With HSE06+BSE, we obtain for BaTa₂O₆ [No. 55] an EB of the lowest-lying direct exciton of 0.516 eV and a refractive index at 589 nm including excitonic effects of 2.254.
Calculations on MnAlF₅ [No. 71] (+0.8% biaxial strain in the (100) plane) with CHGNet 0.3.0 (machine-learned potential) (remark: without LO-TO splitting) yield a highest-frequency Γ mode without LO–TO splitting of 596 cm^-1.
With r²SCAN+SOC, we obtain for K₂BeGeCl₆ [No. 146] an average volume per atom of 31 Å^3/atom.
With PBEsol+SOC, we obtain for Pb2Te3 [R-3m] an average DOS within approximately ±0.2 eV of the Fermi level of 0.783 states/eV per atom.
With DFT (r2SCAN), we obtain for Hf3Zr2TiAu3Cu3 [Cmm2] a density of 12.01 g/cc, an average nearest-neighbour interatomic distance of 2.762 Å, a unit cell dimension a of 4.763 Å, a lattice parameter b of 14.29 Å, a c lattice constant of 6.285 Å and an average distance between Ti and its 14 nearest neighbours of 3.075 Å.
Calculations on AgSr₂LaSe₄ [No. 10] (on the lattice of NaSr2LaSe4) with DFT (PBEsol) yield a lowest optical-branch frequency at the BZ center (negative for an imaginary mode) of -37.66 cm^-1, an orientationally averaged electronic relative permittivity εr,∞ of 6.888 and a long-wavelength index of refraction (isotropic average) of 2.624.
Calculations on Ga₄P₂AsSb [No. 156] with PET-OMat-S (machine-learned potential) yield a K0 of 60 GPa.
Calculations on Ba₂GaTaO₆ [No. 225] with hybrid DFT (HSE06) (remark: doubtful) yield an orientationally averaged effective hole mass (harmonic average) of 1.277 m_e.
With GFN1-xTB (tight binding), we obtain for zinc blende SiGe [No. 216] (+1.2% biaxial strain in the (111) plane) a ΔE vs. the undeformed cell of 3.139 meV per atom and an average in-plane stress (σxx + σyy)/2 (tensile > 0) of 1.788 GPa.
With hybrid DFT (HSE06), we obtain for TiIrAs [No. 189] a calculated bandgap energy of 0.0 eV.
Calculations on HgPb₃S₃Se [No. 160] with HISS yield a calculated bandgap energy of 1.2 eV.
With hybrid DFT (HSE06), we obtain for Mg₃AlGaO₆ [No. 160] an average electron effective mass of 0.35 m_e.
Calculations on Nb₂MoRu [No. 225] with DFT (r2SCAN) yield a ΔHf of -0.3 eV atom⁻¹.
With r²SCAN-L, we obtain for VPt₂ [No. 139] a ΔHf of -0.4 eV atom⁻¹. Experimentally, VPt2 (Immm) has a formation enthalpy of -111.6 kJ/mol, or -0.3856 eV/atom (direct synthesis calorimetry at 1473 K).
With DFT (PBEsol), we obtain for Cd₂Ge₂AsP₃ [No. 5] (+2% uniaxial strain along [100]) a lowest optical-branch frequency at the BZ center (negative for an imaginary mode) of 55.36 cm^-1.
With HSE06+BSE, we obtain for LaTaO₄ [No. 36] (remark: doubtful) an EB of the lowest-lying direct exciton of 0.412 eV and a refractive index at 589 nm including excitonic effects of 2.242.